Simulation summary

Ra₁₁Sb₁₀ (space group Immm, #71) by r2SCAN+rVV10 => formation energy -1.13 eV/atom
BaAg₂GeS₄ (space group I-42m, #121) by HSE06+D3 => volume 22.5 Å³/atom; vs measured: volume = 23.36 Å³/atom (diffraction)
Ca₃Ni₄Ge₄ (space group Immm, #71) by DFT (r2SCAN) => bulk modulus 89 GPa
Al2AsSe (space group P4/mmm), (110) surface by DFT (r2SCAN) => surface energy 0.37 J/m2
Zr₅Al₃ (space group I4/mcm, #140), (110) facet by DFT (r2SCAN) => surface energy 1.81 J/m2
Ta5Nb2W5 (space group C2/m), (010) surface by DFT (r2SCAN) => work function 4.76 eV
LiPmSb₂ (space group P4/nmm, #129) by r2SCAN+rVV10 (remark: 4f moments left out) => net magnetic moment 0.00 μB/atom
TbRuCu (space group Imma, #74) by r2SCAN+rVV10 => volume 16.7 Å³/atom
Y₂₇GeB₅₃ (space group P-6m2, #187) by DFT (r2SCAN) => density 5.08 g/cm³, energy above competing phases 21 meV/atom, cohesive energy 6.10 eV/atom, states at Fermi level 0.29 per eV per atom
Ag₈Zn₁₆B₈O₃₁Se (space group Cm, #8) by r2SCANh => formation energy -1.60 eV/atom
SnTaNbO₆ (space group Cc, #9) by DFT (r2SCAN) => shear modulus 64 GPa, Young's modulus 163 GPa
AgMnF₆ (space group P-1, #2) by r2SCAN+U => net magnetic moment 0.25 μB/atom